{"compound": "Rb2UOCl5", "space_group": "I4mm", "method": "r2SCAN+U", "magnetic moment [μB/atom]": 0.11}
{"compound": "Ag3VCl7", "space_group": "Cm", "method": "r2SCAN+U+rVV10", "magnetic moment [μB/atom]": 0.09}
{"compound": "W2Mo8Cr", "space_group": "C2/m", "method": "r2SCAN meta-GGA", "magnetic moment [μB/atom]": 0.00}
{"compound": "MgCrON", "space_group": "P4/mmm", "method": "r2SCAN meta-GGA", "magnetic moment [μB/atom]": 0.00}
{"compound": "Ba2YCr3O7", "space_group": "Pmmm", "method": "r2SCAN+U", "magnetic moment [μB/atom]": 0.00}
{"compound": "Fr2AgF4", "space_group": "Cmce", "method": "r2SCAN meta-GGA", "magnetic moment [μB/atom]": 0.14}
{"compound": "TaMnGe", "space_group": "Pnma", "method": "r2SCAN meta-GGA", "magnetic moment [μB/atom]": 0.72}
{"compound": "Sc6Pd2Si", "space_group": "P-62m", "method": "r2SCAN meta-GGA", "magnetic moment [μB/atom]": 0.00}
{"compound": "RbNi2F6", "space_group": "Fd-3m", "method": "r2SCAN+U", "magnetic moment [μB/atom]": 0.33}
{"compound": "HfZrV2As2", "space_group": "I4mm", "method": "r2SCAN meta-GGA", "magnetic moment [μB/atom]": 0.00}
{"compound": "Pu3Pb", "space_group": "Pm-3m", "method": "r2SCAN meta-GGA", "magnetic moment [μB/atom]": 4.54}
{"compound": "Co3Ge", "space_group": "Cmcm", "method": "r2SCAN meta-GGA", "magnetic moment [μB/atom]": 1.05}
{"compound": "CuFe2(PO4)3", "space_group": "C2/c", "method": "r2SCAN+U", "magnetic moment [μB/atom]": 0.45}
{"compound": "La5GeBi2", "space_group": "Pbam", "method": "r2SCAN+rVV10", "magnetic moment [μB/atom]": 0.00}
{"compound": "Ba2PuZrO6", "space_group": "Fm-3m", "method": "r2SCAN+U", "magnetic moment [μB/atom]": 0.00}
{"compound": "Ni3Cu", "space_group": "Pmmm", "method": "r2SCAN meta-GGA", "magnetic moment [μB/atom]": 0.48}
{"compound": "Rb2Ca2NpO6", "space_group": "C2/m", "method": "r2SCAN+U", "magnetic moment [μB/atom]": 0.09}
{"compound": "rock-salt EuS", "space_group": "Fm-3m", "observed": "saturation moment per atom = 3.44 μB (rock-salt)", "method": "r2SCAN+rVV10", "magnetic moment [μB/atom]": 3.50}
{"compound": "BaLaCoTaO6", "space_group": "Cm", "method": "r2SCAN+U", "magnetic moment [μB/atom]": 0.00}
{"compound": "MnInCl2F", "space_group": "P4/mmm", "method": "r2SCAN+U", "magnetic moment [μB/atom]": 0.00}
{"compound": "TiMnFe", "space_group": "Imma", "method": "r2SCAN meta-GGA", "magnetic moment [μB/atom]": 1.06}
{"compound": "AgMnRhCl6", "space_group": "P-31c", "method": "r2SCAN+U", "magnetic moment [μB/atom]": 0.00}
{"compound": "Na2CePaS4", "space_group": "P2/m", "method": "r2SCAN meta-GGA", "magnetic moment [μB/atom]": 0.00}
{"compound": "C18H12CuN6S4", "space_group": "P-1", "method": "r2SCAN+rVV10", "magnetic moment [μB/atom]": 0.02}
{"compound": "Ba3InHf2O9", "space_group": "P-3m1", "method": "r2SCAN meta-GGA", "magnetic moment [μB/atom]": 0.07}
{"compound": "FePd", "space_group": "P4/nmm", "observed": "Fe0.5Pd0.5 (alloy, Fm-3m): saturation moment per atom = 1.586 μB", "method": "r2SCAN meta-GGA", "magnetic moment [μB/atom]": 1.70}
{"compound": "Sc2CoPd", "space_group": "Fm-3m", "method": "r2SCAN meta-GGA", "magnetic moment [μB/atom]": 0.00}
{"compound": "Mn(SO4)2·2H2O", "space_group": "P-1", "method": "r2SCAN+U+rVV10", "magnetic moment [μB/atom]": 0.18}
{"compound": "RbPd2F5", "space_group": "Imma", "method": "r2SCAN meta-GGA", "magnetic moment [μB/atom]": 0.00}
{"compound": "ZrTaCo2Ir2Zn2", "space_group": "P-4m2", "method": "r2SCAN meta-GGA", "magnetic moment [μB/atom]": 0.00}
{"compound": "Ag3MoCl7", "space_group": "Cm", "method": "r2SCAN+U+rVV10", "magnetic moment [μB/atom]": 0.18}
{"compound": "Zr3Ni2Ga4", "space_group": "C2/m", "method": "r2SCAN meta-GGA", "magnetic moment [μB/atom]": 0.00}